DFT results

GGA-PBEsol run on PtGe2 in Fm-3m finished: density of states within about 0.2 eV of the Fermi energy = 0.433 states/eV per atom, average Fermi velocity = 7.214 10⁵ m/s, G_VRH = 16.21 GPa, aggregate Young's modulus Y (VRH) = 46.81 GPa, c11 = 163.8 GPa, c12 = 127.3 GPa
GGA-PBEsol run on TiZrGe in P4/nmm finished: lattice constant a = 3.819 Å, c = 7.376 Å, mass per unit volume = 6.535 g/cm^3, mean nearest-neighbor separation = 2.625 Å, mean interatomic distance between zirconium and its 8 nearest neighbouring atoms = 2.781 Å
WC run on RuPtAgAl in F-43m finished: computed VBM–CBM gap = 0.0 eV
r²SCAN run on Mg2GaPN4 in Pmn21, +1.6% biaxial strain in the (001) plane (remark: without LO-TO splitting) finished: top zone-centre optical mode = 928 cm⁻¹
DD-RSH-CAM run on 3R-MoSSe in R3m, at 2 GPa finished: computed VBM–CBM gap = 1.2 eV; vs measured: MoSSe (Janus 1H monolayer, P3m1): optical gap 1.75 eV (monolayer, 77 K, photoluminescence)
AM05 run on YPd6Si in P4/mmm finished: density of states within about 0.2 eV of the Fermi energy = 0.408 states/eV per atom
r²SCAN run on BaSe3 in Cmcm finished: average volume per atom = 34 Å³ per atom; vs measured: BaSe3 (P-421m): volume 28.15 Å³/atom (diffraction)
LDA run on α-B, -2.4% biaxial strain in the (0001) plane finished: average volume per atom = 7 Å³ per atom; vs measured: unstrained B (R-3m): volume 7.32 Å³/atom (diffraction)
GGA-PBEsol run on VPd2Ag in P4/mmm finished: bulk elastic modulus = 178 GPa
mBJ run on half-Heusler TaIrSn finished: hole effective mass mh* harmonically averaged over directions = 0.709 mₑ
r²SCAN run on SrCoO6Cl in P312 finished: formation enthalpy = -0.9 eV/atom
HSE06+D3(BJ) run on Bi3SbS4Te2 in Pm (remark: doubtful: the cell and its end members may not have kept one structure) finished: mixing enthalpy with respect to R-3m Bi2S2Te and R-3m Sb2S2Te = -1.965 meV/atom